Calculated properties

DFT-PBEsol run on Ti2Sn in Pnma finished: formation energy per atom = -0.4 eV/atom
OFR2 run on TiMoCN in P-3m1, neutral Ti vacancy (next to 6 N), 32-atom simulation cell, with respect to the elemental phases (remark: doubtful: it includes the strain energy of another functional's geometry) finished: defect formation enthalpy ΔHf = 2.6 eV
DFT-HSE06 run on L12 MgPt3 (311) surface, 10.6-Å-thick slab finished: calculated energy band gap = 0.0 eV
DFT-HSE06 run on Mg4GaSn (101) surface in P4/mmm, 15.2-Å-thick slab (remark: doubtful: it includes the strain energy of another functional's geometry) finished: E_surf = 0.6 J m⁻²
DFT-PBEsol run on CdZn2Se3 (10-10) surface in P31m, 6.1-Å-thick slab finished: E_surf = 0.4 J m⁻²
DFT-HSE06 run on In2AlP3 (110) surface in Cmc21, 11.9-Å-thick slab finished: valence band maximum below the vacuum level = 5.9 eV
PET-OMat-S (machine-learned potential) run on RuIr3 in P4/mmm, (110) surface, 9.5 Å film finished: E_surf = 3.0 J m⁻²
DFT-PBEsol run on TiTaC2 in P2/m, W-for-Ti substitution (site 2 of 2), 1 out of 6 finished: N(E) within ~0.4 eV of EF = 0.319 states/eV per atom
DFT-r2SCAN run on InCoSb in F-43m, Ni-for-Co substitution, 1 out of 8 finished: lattice constant a = 6.155 angstrom, mean dopant–neighbour distance over the 8 closest atoms = 2.683 angstrom, relative variation of the volume per atom = 0.403 %
DFT-r2SCAN run on orthorhombic perovskite ZnGeO3, B-for-Zn substitution, 1 out of 8 finished: lattice constant a = 5.154 angstrom, unit cell dimension b = 7.365 angstrom, c lattice constant = 4.982 angstrom, mean dopant–neighbour distance over the 4 closest atoms = 1.648 angstrom, relative variation of the volume per atom = 1.989 %
r2SCAN+D3(BJ)+SOC run on ordered CaIrGa0.5Al0.5 (001) surface in C2/c, 8.3-Å-thick slab finished: workfunction = 3.5 eV
DFT-PBEsol run on CoPd3Ni4 in I4/mmm finished: N(E) within ~0.2 eV of EF = 1.375 states/eV per atom, spin polarisation in the vicinity of the Fermi level = -72.28 %, G_Hill = 91.18 GPa, polycrystalline Young's modulus (Hill) = 239.6 GPa, elastic stiffness coefficient c11 = 296.6 GPa, elastic stiffness coefficient c12 = 169.9 GPa
DFT-PBEsol run on L21 TiCo2Sn, Mo-for-Ti substitution, doped with 25% molybdenum finished: N(E) within ~0.4 eV of EF = 0.853 states/eV per atom, spin polarisation in the vicinity of the Fermi level = -21.27 %, total spin magnetic moment of the cell = 8.997 Bohr magnetons, maximum spin magnetic moment on a single atom = 1.022 Bohr magnetons
DFT-HSE06 run on NaMg2AlSeS3 in Cm finished: formation energy per atom = -1.4 eV/atom
DFT-PBEsol run on Pd3Cu in Pm-3m, Cd substituting for Cu, 1 in 8 finished: N(E) within ~0.4 eV of EF = 0.926 states/eV per atom
DFT-PBEsol run on Ba5Au2Ga in Fmmm, Cu substituting for Au, 1 in 8 finished: substitution energy E_sub = 1.5 eV
r2SCAN+SOC run on YPo in Fm-3m, neutral Y-on-Po antisite, 32-atom cell, Y-rich (remark: doubtful: it includes the strain energy of another functional's geometry) finished: defect formation enthalpy ΔHf = 2.4 eV
DFT (LDA) run on Ba2PtZn2 in C2/m, Ni substituting for Pt, 1 in 6 (remark: doubtful: it includes the strain energy of another functional's geometry) finished: substitution energy E_sub = 2.0 eV
DFT-HSE06 run on Ca4PdAu2Ag in R-3m, neutral Au vacancy, 32-atom cell, from the pure elements (remark: doubtful: it includes the strain energy of another functional's geometry) finished: defect formation enthalpy ΔHf = 1.5 eV
DFT-r2SCAN run on Co3B in Pnma finished: net magnetization = 1.1 μB/atom; vs measured: saturation moment per atom = 0.84 μB (printed per 3d atom)
DFT-PBEsol run on Y2PtAl in P4/mmm, (110) surface, 7.5 Å film finished: N(E) within ~0.2 eV of EF = 0.809 states/eV per atom
MACE-MPA-0 (machine-learned potential) run on ordered BaAl0.5In0.5SnH in Pm finished: atomic volume = 26 A^3/atom
DFT-r2SCAN run on K4PtP2 in R-3m finished: lattice constant a = 5.541 angstrom, c lattice constant = 26.61 angstrom
DFT-PBEsol run on Zr2GaC in P63/mmc (remark: without LO-TO splitting) finished: ω_max(Γ) = 584 1/cm
HSE06+D3(BJ) run on PtTa2S6 in C2/m, sheet, 1 layer (remark: doubtful: it includes the strain energy of another functional's geometry) finished: formation energy per atom = -0.9 eV/atom
PET-OMat-S (machine-learned potential) run on Na9Li6Mg in R3m, dopants close together (remark: doubtful: the cells may differ in a second way, such as a distortion that only some of them made, so their differences needn't come from the stated change) finished: pair interaction energy (negative = attractive) = -0.242 eV
DFT-HSE06 run on TiGeO4 in Pmmm, N-for-O substitution (next to 3 Ge), doped with 12.5% nitrogen finished: calculated largest energy gap near the Fermi level = 2.643 eV, calculated E_LUMO − E_HOMO = 2.643 eV, total spin magnetic moment of the cell = 1 Bohr magnetons, maximum spin magnetic moment on a single atom = 0.737 Bohr magnetons
DFT-PBEsol run on Na3LiWO5 (010) surface in P-1, 11.4-Å-thick slab finished: E_surf = 0.8 J m⁻²
DFT-HSE06 run on chalcopyrite CuInSe2 in I-42d, Au-for-Cu substitution, 1 out of 8 finished: calculated largest energy gap near the Fermi level = 0.671 eV, calculated E_LUMO − E_HOMO = 0.671 eV; vs measured: undoped CuInSe2 (chalcopyrite, I-42d): band gap = 1.04 eV (single crystal, 300 K, spectroscopic ellipsometry)
DFT-PBEsol run on Hf8CN4 in R-3m finished: N(E) within ~0.4 eV of EF = 0.424 states/eV per atom
DFT-r2SCAN run on Nb2MoNi (110) surface in P4/mmm, 4.5-Å-thick slab finished: N(E) within ~0.2 eV of EF = 0.737 states/eV per atom
DFT-r2SCAN run on Ca2V2O7 in C2/m finished: atomic volume = 15 A^3/atom